{"formula": "Cu3Au-type SnPd3", "case": "(111) biaxial strain, ε = +1.5%", "measured": "unstrained SnPd3 (Pm-3m): a = 3.975 Å", "xc": "r2SCAN", "cell parameter a [Å]": 4.031, "volumetric mass density [g cm⁻³]": 11.11, "mean NN distance [Å]": 2.824, "minimum first-shell coordination distance d_min of Sn [Å]": 2.824, "maximum first-shell Sn–neighbour separation r_max [Å]": 2.876, "out-of-plane strain normal to (111) [%]": -1.281}
{"formula": "In3AlN4", "sg": "Cm", "xc": "r2SCAN", "cell parameter a [Å]": 12.60, "cell length b [Å]": 3.424, "length of lattice vector c [Å]": 5.955, "volumetric mass density [g cm⁻³]": 6.247, "mean NN distance [Å]": 2.021, "conventional unit-cell parameter β [deg]": 117.8}